First-principles data

formula & symmetry & system & experiment & method & remark & result \\
\hline
FeNiB2 & I-4m2 & -1.2% biaxial strain in the (001) plane & - & PBE & - & net moment 0.29 μB/atom \\
SiC & P$\bar{6}$m2, no. 187 & - & - & GFN1-xTB (tight binding) & - & density of states within about 0.2 eV of the Fermi level 0.405 states/eV per atom; mean Fermi velocity 5.685 10⁵ m/s; energy relative to the P3m1 structure 1355 meV/atom \\
IrRhAl$_{2}$ & P4/mmm, no. 123 & - & - & LDA & - & lowest optical phonon at the zone centre (negative if imaginary) 125.8 cm⁻¹ \\
Ba$_{2}$ZrPbO$_{6}$ & P4/mmm, no. 123 & - & - & LDA & - & mean electron mass 0.31 m_e \\
Co3Zn2O8 & P63mc & - & - & vdW-DF-C09 & - & net moment 0.23 μB/atom \\
Ti4Al2CN & P-3m1 & +2.25% biaxial strain in the (0001) plane, other dimensions held & - & PBEsol & - & calculated band gap 0.00 eV \\
Cu2ZnSnS4 & I-42m & +1.5% shear strain between [110] and [001] & - & PBEsol & - & energy relative to the unstrained cell 0.569 meV/atom; shear stress 0.631 GPa \\
CuSnO$_{2}$ & P4mm, no. 99 & +3% strain along [100], no Poisson relaxation & - & PBE+D3(BJ) & - & mean distance to the nearest neighbour 2.046 Å; shortest distance from Sn to its first shell of neighbours 2.259 Å; longest distance from Sn to its first shell of neighbours 2.283 Å \\
Ce2GaSb4As & I4mm & -2.4% biaxial strain in the (001) plane & - & r2SCAN & - & density of states within about 0.2 eV of the Fermi level 0.974 states/eV per atom; energy relative to the unstrained cell 10.35 meV/atom; mean in-plane stress, positive in tension -2.734 GPa \\
Hf$_{3}$NbSe$_{8}$ & C2/m, no. 12 & - & - & LDA & - & density 7.673 g/cm³; mean distance to the nearest neighbour 2.567 Å; lattice constant a 13.09 Å; lattice constant b 7.216 Å; lattice constant c 5.775 Å; β of the conventional cell 90.22 ° \\
ordered Mg$_{0.25}$Cd$_{0.75}$O & P3m1, no. 156 & - & - & AM05 & doubtful: the gap is so narrow that the bands may be crossed or inverted & calculated band gap 0.13 eV \\
HfPtTe$_{4}$ & P2/m, no. 10 & - & - & rVV10 & - & energy of formation -0.45 eV/atom \\
MnFePtCo & P4mm, no. 99 & - & - & PBE & - & density of states within about 0.2 eV of the Fermi level 0.685 states/eV per atom; mean Fermi velocity 3.266 10⁵ m/s; spin polarisation near the Fermi level -53.10 %; largest spin moment on one atom 3.419 μB \\
Au & Im$\bar{3}$m, no. 229 & - & Au (Fm-3m): volume 16.88 Å³/atom (293 K, diffraction) & PBE & - & volume 18.0 Å³/atom \\
wurtz-stannite Li$_{2}$CdSnS$_{4}$ & - & biaxial ε$_{∥}$ = +2.4%, (001) plane & - & PBEsol & without LO-TO splitting & top optical phonon 379 cm-1 \\
ordered ZnS$_{0.5}$Se$_{0.5}$ & P3m1, no. 156 & biaxial ε$_{∥}$ = -1.5%, (0001) plane & - & PBE & - & lowest optical phonon at the zone centre (negative if imaginary) 55.95 cm⁻¹; mean electronic relative permittivity 6.487 \\
ordered Ge$_{0.75}$Si$_{0.25}$O$_{2}$ & C2, no. 5 & biaxial ε$_{∥}$ = -1.6%, (010) plane & - & PBE & - & hole mass (harmonic mean over directions) 2.860 m_e; energy relative to the unstrained cell 1.593 meV/atom; mean in-plane stress, positive in tension -0.728 GPa \\
InBSF$_{4}$ & F$\bar{4}$3m, no. 216 & - & - & PBE & doubtful & density of states within about 0.2 eV of the Fermi level 0.071 states/eV per atom \\
LaSb$_{3}$O$_{9}$ & C222$_{1}$, no. 20 & - & - & SevenNet-l3i5 (machine-learned potential) & - & energy of formation -1.54 eV/atom \\
CsCdClI$_{2}$ & Pmmm, no. 47 & biaxial ε$_{∥}$ = +0.5%, (010) plane & - & LDA & - & mean electron mass 0.23 m_e \\
ordered Si$_{2.5}$Ge$_{0.5}$C$_{2}$ & I$\bar{4}$, no. 82 & biaxial ε$_{∥}$ = -1%, (001) plane & - & PBE & - & lowest optical phonon at the zone centre (negative if imaginary) 219.5 cm⁻¹ \\
In$_{2}$CO & P$\bar{6}$m2, no. 187 & - & - & PBE & without LO-TO splitting & top optical phonon 440 cm-1 \\
Ga$_{3}$Al$_{3}$As$_{5}$Sb & P3m1, no. 156 & biaxial ε$_{∥}$ = +2%, (0001) plane & - & GFN1-xTB (tight binding) & - & lowest optical phonon at the zone centre (negative if imaginary) 26.32 cm⁻¹ \\
Pb$_{2}$ZrTiO$_{6}$ & R3m, no. 160 & - & - & PBE & - & lowest optical phonon at the zone centre (negative if imaginary) -45.74 cm⁻¹ \\